Crystal & Space group & Case & expt. & Functional & Remark & Computed band gap E_g [eV] \\
\hline
scheelite-type lutetium orthovanadate & - & - & LuVO4 (I41/amd): band gap = 3.87 eV (luminescence excitation spectra) & HSE06 hybrid DFT & - & 4.18 \\
P2Te5 & Fdd2 & - & - & GW (G₀W₀@r2SCAN) & - & 1.01 \\
tetragonal NbVBr6 (niobium vanadium bromide) & I4/mmm & - & - & r2SCAN meta-GGA & doubtful: so small a gap may close between the k-points & 0.07 \\
Cd2Zn4S3Se3 & P3m1 & - & - & DFT (PBEsol) & - & 0.65 \\
1T-vanadium diselenide & - & applied [1-100]–[11-20] shear of +1.5% & - & PBEsol+DMFT & - & 0.00 \\
monoclinic Ti-Mo-W-Al compound Ti4MoWAl6 & C2/m & +1.6% [010] uniaxial strain & - & HSE06 hybrid DFT & - & 0.00 \\
NbNi2 & Fmmm & - & - & HSE06 hybrid DFT & - & 0.00 \\
Ca6Se3O2 & C2/m & -0.5% biaxial strain in the (001) plane & - & HSE06 hybrid DFT & - & 0.63 \\